Calculated properties

[vdW-DF] fluorite-type CoSi₂ (space group Fm3̄m, No. 225), -3% (001) biaxial strain, out-of-plane dimension fixed (remark: without LO-TO splitting): highest-frequency Γ mode without LO–TO splitting = 362 cm⁻¹
[PET-OMat-S (machine-learned potential)] GaSe, two-dimensional structure, +2.25% equibiaxial in-plane strain (remark: without LO-TO splitting): highest-frequency Γ mode without LO–TO splitting = 282 cm⁻¹
[DFT (PBEsol)] BaO₂STi (space group Pmm2, No. 25) (remark: without LO-TO splitting): highest-frequency Γ mode without LO–TO splitting = 760 cm⁻¹
[PET-OMat-S (machine-learned potential)] Cu₂LiNi (space group P4/mmm, No. 123), fixed NiCu₂Zn cell (remark: without LO-TO splitting): highest-frequency Γ mode without LO–TO splitting = 412 cm⁻¹
[SevenNet-l3i5+D3(BJ) (machine-learned potential)] HLiNbO₆Sb (space group R3, No. 146) (remark: without LO-TO splitting): highest-frequency Γ mode without LO–TO splitting = 1263 cm⁻¹
[DFT (PBE)] InGaP2 (space group P-4m2), on the lattice of InGaAs2 (remark: without LO-TO splitting): highest-frequency Γ mode without LO–TO splitting = 278 cm⁻¹ [observed: unstrained InGaP2 (alloy, F-43m): highest zone-centre phonon 372 cm⁻¹ (infrared transmission)]
[rev-vdW-DF2] GeO₂Sn (space group P4mm, No. 99) (remark: without LO-TO splitting): highest-frequency Γ mode without LO–TO splitting = 462 cm⁻¹
[PBE+D3(BJ)] MoS₂Te₂W (space group P6̄m2, No. 187), external pressure of 2 GPa (remark: without LO-TO splitting): highest-frequency Γ mode without LO–TO splitting = 410 cm⁻¹